formula, symmetry, system, theory, remark, calculated band gap [eV], observed
silver copper chloride AgCuCl₆, R-3, external pressure of 3 GPa, DFT (PBEsol), -, 0.0, -
intermetallic Ta₂Co₃Ir, R-3m, -, PBEsol+SOC, -, 0.0, -
ordered Mg₀.₂₅Hg₀.₇₅Se₀.₇₅Te₀.₂₅, P3m1, -, MS0, -, 0.0, -
intermetallic Ni₂AuCuIn₈, P422, -, DFT (LDA), -, 0.0, -
rock-salt YN, Fm-3m, "+1.6% biaxial strain in the (110) plane, other dimensions held", GW (G₀W₀@r2SCAN), -, 0.8, unstrained YN (Fm-3m): band gap = 1.5 eV
barium chromate(VI), I4₁/a, -, B1WC, -, 4.1, BaCrO4 (Pnma): optical gap = 2.63 eV (at an unstated temperature)
iron cobalt boride FeCo₂B₄, Immm, -, DFT (r2SCAN), -, 0.0, -
Mg2MnN3, P-1, -, hybrid DFT (HSE06), "doubtful: the step to a band edge, which was taken from another method's bands, may not hold here", 2.0, -
Cu₂GeSSe₂, Cmc2₁, [100]–[010] shear strain: +3.38%, hybrid DFT (HSE06), -, 1.1, -
Ba₂AgLiTe₂F₂, P-4m2, [001]–[100] shear strain: +2.25%, GW (G₀W₀@HSE06), -, 3.5, -
sodium germanide NaGe₆, Cmcm, -, AM05, -, 0.0, -
indium(II) selenide, I4/mmm, "under biaxial strain of +1% in the (001) plane, other dimensions fixed", DFT (PBEsol), -, 0.0, "unstrained InSe (γ, R3m): band gap = 1.25 eV (single crystal, 298 K, PL peak energy, exfoliated multilayer flake about 20 nm thick, photoluminescence)"
magnesium lead tin selenide Mg₂PbSnSe₄, P2/m, -, M06-SX, -, 1.1, -
antimonyl bromide, P4/nmm, +4.5% isotropic strain within the (001) plane, r2SCAN+rVV10, -, 1.4, -
Pu4BiP3, Pm-3m, -, hybrid DFT (HSE06), -, 0.0, -
intermetallic RaCr₂Bi₂, I4/mmm, external pressure of 1 GPa, hybrid DFT (HSE06), -, 0.0, -